At the PBE+D3(BJ) level, W3MoSe2Te6 (space group Pm) shows a D(E) averaged from about 0.4 eV below to about 0.4 eV above EF of 0.310 states/eV per atom.
According to PBEsol, Fe3Zn (space group Pm-3m, No. 221) (keeping the Fe3Ag lattice) has a C12 of 110.1 GPa, a C44 of 96.45 GPa, a maximum spin magnetic moment on a single atom of 2.568 μB and a ν_VRH of 0.333.
At the AM05 level, Ni2SiO4 (space group Fd-3m, No. 227) (under biaxial strain of +1.2% in the (111) plane) shows a maximum spin magnetic moment on a single atom of 1.548 μB. In experiments on unstrained Ni2SiO4 (Pnma), the ordered moment is 2.03 μB (for Ni, 2 K, neutron powder diffraction).
At the PBEsol level, Heusler TiFe2Sn (space group Fm-3m) (-1% biaxial strain in the (001) plane) shows a lowest zone-centre optic mode frequency (negative when imaginary) of 230.8 cm-1.
According to r²SCAN+D3(BJ), Sn3C2Ge (space group I-4m2) (-0.75% uniaxial strain along [110]) has a D(E) averaged from about 0.2 eV below to about 0.2 eV above EF of 0.079 states/eV per atom.
According to PW91, NaGdGa6 (space group P4/mmm) has a D(E) averaged from about 0.2 eV below to about 0.2 eV above EF of 0.514 states/eV per atom, a spin polarisation in the vicinity of the Fermi level of -6.46 % and a maximum spin magnetic moment on a single atom of 6.976 μB.
According to LDA, AlNbO4 (space group Pbcn, No. 60) (under biaxial strain of +2.4% in the (001) plane) has a hole effective mass mh* harmonically averaged over directions of 1.430 mₑ.
According to PET-OMAD-S (machine-learned potential), LuCu2Li (space group Fm-3m, No. 225) (remark: without LO-TO splitting) has a highest phonon wavenumber at q = 0 (without LO–TO splitting) of 328 cm-1.
At the PET-MAD-S 1.6 (machine-learned potential) level, TiSiC2 (space group P6_3mc, No. 186) (under biaxial strain of -2% in the (0001) plane) (remark: without LO-TO splitting) shows a highest phonon wavenumber at q = 0 (without LO–TO splitting) of 844 cm-1.
At the LAK level, Au2PdInSn4 (space group P2/m, No. 10) (remark: doubtful: it includes the strain energy of another functional's geometry) shows a formation enthalpy of 0.0 eV/atom.
At the PBEsol level, LiZn2 (space group P6/mmm, No. 191) (remark: without LO-TO splitting) shows a highest phonon wavenumber at q = 0 (without LO–TO splitting) of 312 cm-1.
At the PET-MAD-S 1.6 (machine-learned potential) level, Nb3W3Al2 (space group Pmm2) shows a lowest zone-centre optic mode frequency (negative when imaginary) of 100.2 cm-1.
At the LDA level, CsAgH2 (space group R-3m, No. 166) (remark: doubtful: it includes the strain energy of another functional's geometry) shows a formation enthalpy of 0.2 eV/atom.
According to SevenNet-0 (machine-learned potential), MgCo6Ge6 (space group P6/mmm, No. 191) (under biaxial strain of -0.5% in the (10-10) plane) has a mean atomic volume of 13 Å^3/atom. Measurements on unstrained MgCo6Ge6 (P6/mmm) find a volume of 13.27 Å³/atom (diffraction).
According to PBE+D3(BJ), HfSnS2Se2 (space group P2/m) (-0.5% biaxial strain in the (100) plane) has a maximum distance from Hf to its first-shell neighbors of 2.717 angstrom and a (100) out-of-plane strain of 0.455 %.
According to PBE, SnGe2SiO8 (space group Pmmm) (remark: without LO-TO splitting) has a highest phonon wavenumber at q = 0 (without LO–TO splitting) of 854 cm-1.
According to PET-OMAD-S (machine-learned potential), In2GaPSb2 (space group I-4m2, No. 119) (remark: without LO-TO splitting) has a highest phonon wavenumber at q = 0 (without LO–TO splitting) of 284 cm-1.
According to PBE, CoVO4 (space group Cmmm) has a density ρ of 5.175 g/cm^3, a ⟨dNN⟩ of 1.883 angstrom, a lattice parameter a of 6.230 angstrom, a b of 6.312 angstrom, a lattice constant c of 2.837 angstrom and a mean Co-site bond distance (CN = 6) of 1.882 angstrom.
At the rev-vdW-DF2 level, PtS2 (space group P-3m1, No. 164) shows a mean atomic volume of 19 Å^3/atom. As measured, it has a volume of 18.26 Å³/atom (diffraction).
At the PBE level, Cu3Te2Se (space group P-6m2, No. 187) shows a D(E) averaged from about 0.4 eV below to about 0.4 eV above EF of 0.419 states/eV per atom.
At the PBEsol level, NiAg11Sn3Sb (space group Pm, No. 6) (under biaxial strain of -3% in the (100) plane) shows a D(E) averaged from about 0.4 eV below to about 0.4 eV above EF of 0.319 states/eV per atom, an elastic strain energy of 11.25 meV/atom and a mean in-plane normal stress in the tension-positive convention of -3.422 GPa.
At the PBEsol level, ThGa2 (space group I4_1/amd, No. 141) (under biaxial strain of +0.8% in the (001) plane) (remark: without LO-TO splitting) shows a highest phonon wavenumber at q = 0 (without LO–TO splitting) of 268 cm-1.
According to BLYP, CsCl-type NiAl (under an applied pressure of 1.5 GPa) has a mean atomic volume of 13 Å^3/atom. Experimentally, NiAl (Pm-3m) at ambient pressure has a volume of 11.96 Å³/atom (diffraction).
At the PET-OMat-S (machine-learned potential) level, Zr4Co7Ge6 (space group Im-3m, No. 229) (under biaxial strain of -1.6% in the (001) plane) shows a mean atomic volume of 14 Å^3/atom.